Computed values

## cubic WV2 [Fd-3m, #227]
DFT-PBEsol results
bulk elastic modulus: 251 GPa

## tetragonal LaAlGe [I41md, #109], under 0.5 GPa
DFT-PBE results
remark: doubtful
DOS near E_F (about ±0.2 eV): 0.164 states/eV per atom

## NaTl-type NaIn, +2.4% (001) biaxial strain, out-of-plane dimension fixed
MACE-MPA-0 (machine-learned potential) results
strain energy per atom: 3.828 meV/atom
avg. in-plane stress (+ = tension): 0.925 GPa

## hcp Y [P63/mmc]
DFT (LDA) results
DOS near E_F (about ±0.2 eV): 1.952 states/eV per atom

## cubic K3Sb
DFT-PBEsol results
volume: 36.2 Å3/atom
measured: volume 38.29 Å³/atom (diffraction)

## TiZrC2 [I41/amd]
DFT-PBEsol results
enthalpy of formation: -0.85 eV atom⁻¹

## LaSF [P4/nmm]
DFT-PBEsol results
remark: without LO-TO splitting
maximum zone-center phonon frequency (no LO-TO splitting): 334 1/cm

## Al, +2% strain applied along the [001] axis
vdW-DF results
volume: 17.2 Å3/atom
measured: unstrained Al (Fm-3m): volume 16.41 Å³/atom (diffraction)

## Ir, +3.6% [001] uniaxial strain, lateral dimensions fixed
DFT-PBEsol results
phonon-limited basal-plane resistivity at 300 K: 5.541 μΩ-cm
300 K lattice-scattering resistivity along c: 5.277 μΩ-cm
electron-phonon coupling constant λ: 0.461
electron mean free path at 300 K: 7.408 nm
measured: unstrained Ir (Fm-3m): resistivity 5.29 μΩ cm (291 K), electron–phonon coupling constant 0.34 (by McMillan's formula, from Tc and Debye temperature with mu* = 0.13); unstrained Ir (fcc, Fm-3m): resistivity 5.3 μΩ cm (273 K)

## rhombohedral BeZnSe2 [R3m, #160], +0.5% (0001) biaxial strain
DFT-PBEsol results
out-of-plane strain normal to (0001): -0.265 %

## trigonal TaVSi [P3m1, #156]
rev-vdW-DF2 results
theoretical E_gap: 0.00 eV

## tetragonal HfZrCN [P4/mmm, #123]
DFT-PBEsol results
bulk elastic modulus: 261 GPa